ScHfSn (P4/nmm) was studied in OFR2 (remark: doubtful: it includes the strain energy of another functional's geometry), where its E_f equals -0.54 eV per atom.
The (110) surface plane of Sc₅Fe (C2/m) (12.2 Å thin film) was studied in hybrid DFT (HSE06) (remark: doubtful: it includes the strain energy of another functional's geometry), where its specific surface energy equals 1.74 J m-2.
BaGa2Si2 (Cmcm) was studied in DFT (PBEsol) (remark: without LO-TO splitting), where its highest optical phonon frequency at Γ equals 382 cm-1.
Within DFT (r2SCAN), Se_P in a sheet of CaPS₃ (on 1 of 6 sublattice sites) (remark: doubtful: the cell's symmetry or starting geometry may have kept it from a lower structure) is found to have a maximum local spin moment of 0.165 μB.
delafossite AgAlO2 (R-3m) was studied in DSH, where its computed largest energy gap near the Fermi level equals 3.290 eV and its computed electronic gap between occupied and empty levels equals 3.290 eV. Experiment gives it a band gap of 3.2 eV (3-layer polytype, powder, diffuse reflectance).
Within SevenNet-l3i5 (machine-learned potential), the (101) surface plane of W₃RuIr₂ (P4/mmm) (10.7 Å thin film) is found to have a specific surface energy of 2.47 J m-2.
Sb_Si in SrPd₂GaSi (P4/nmm) (on 1 of 8 sublattice sites) was studied in optB88-vdW (remark: doubtful: it includes the strain energy of another functional's geometry), where its energy of substitution equals -0.08 eV.
Within r2SCAN+rVV10, ordered ZrPtSn₀.₂₅Ge₀.₂₅Si₀.₅ (Pm) is found to have an average electron effective mass of 1.04 m_e.
Within DFT (r2SCAN), Ge_Sb (site 2 of 3) in ordered In₀.₂₅Ga₀.₇₅As₀.₂₅Sb₀.₇₅ (Pm) (on 1 of 12 sublattice sites) is found to have an energy of substitution of 0.50 eV.
Within DFT (r2SCAN), the (010) surface plane of Yb₂OS₂ (P2₁/c) (13.4 Å thin film) is found to have a specific surface energy of 1.27 J m-2.
Within DFT (r2SCAN), neutral V_Al (site 1 of 2) in Ba₂RuAlO₆ (R3̄m) (40 atoms per supercell) (remark: not the ground state) is found to have a computed electronic gap between occupied and empty levels of 0.000 eV.
Within SevenNet-0 (machine-learned potential), ordered K₂.₅Na₀.₅P (P3m1) (remark: doubtful: the cell and its end members may not have kept one structure) is found to have an energy of mixing ΔE_mix (reference states: Na₃P and K₃P, both in space group P63/mmc) of 20.59 meV per atom.
Ba₄Cu₄Co₂O₄Se₃S (Amm2) was studied in DFT (r2SCAN) (remark: doubtful), where its E_f equals -1.49 eV per atom.
SrPdSi₃ (I4mm) was studied in DFT (PBEsol), where its minimum optical phonon frequency ω_min at the Γ point (imaginary modes negative) equals 127.7 cm-1.
Co_Mn (site 1 of 2) in BiInMn₂O₆ (R3) (on 1 of 8 sublattice sites) was studied in DFT (r2SCAN) (remark: doubtful: the run may have ended in a false, metastable or unconverged electronic or spin state), where its energy of substitution equals 2.41 eV.
Within MACE-MPA-0 (machine-learned potential), Mo_P in Cu₃PSe₄ (copper selenophosphate) (I4̄2m) (on 1 of 5 sublattice sites) is found to have an energy of substitution of -0.24 eV.
Within rev-vdW-DF2, a 2D sheet of NbTe₂ (niobium ditelluride) (P6₃/mmc) (2 ML) is found to have a density of states within about 0.2 eV of the Fermi energy of 0.849 states/eV per atom.
Within DFT (r2SCAN), Mg₂Hg₂Zn₃S₇ (Cm) is found to have an average volume per atom of 22.1 Å3/atom.
Within BLYP, Ag substituting for Pt in LaPtPdIn (P-6m2) (1 in 8) is found to have a density of states within about 0.4 eV of the Fermi energy of 0.519 states/eV per atom.
Within DFT (r2SCAN), In₄Al₃P₃As₄ (P1) is found to have a computed largest energy gap near the Fermi level of 0.943 eV and a computed electronic gap between occupied and empty levels of 0.943 eV.
Within DFT (r2SCAN), Mg₄TiPt₅ (P4/mmm) is found to have an average volume per atom of 15.5 Å3/atom.
The (101̄0) surface plane of MgLaPd₂ (R3̄m) (7.8 Å thin film) was studied in hybrid DFT (HSE06), where its computed energy gap equals 0.00 eV.
Cl_S (next to 2 Ba, 3 K and 1 Th) in K₂BaThS₄ (P2/m) (on 1 of 16 sublattice sites) was studied in DFT (r2SCAN) (remark: doubtful: the moment doesn't fit the electron count, so bands are partly filled on this k-mesh), where its total magnetic moment per cell equals 0.667 μB and its maximum local spin moment equals 0.054 μB.
Within BLYP, Cd_Cu in CuInGe₂O₆ (R3) (on 1 of 4 sublattice sites) is found to have a density of states within about 0.4 eV of the Fermi energy of 0.094 states/eV per atom.